Calculated properties

When KS₂Sc (R-3m) is calculated with r2SCAN+rVV10, the V/N is 23 Å3/atom. In experiments on KS2Sc (R-3m), the volume is 22.76 Å³/atom (292 K, diffraction).
We ran DFT-HSE06 on Ag2HgGeTeS3 (Cm) and found that its V/N is 25 Å3/atom.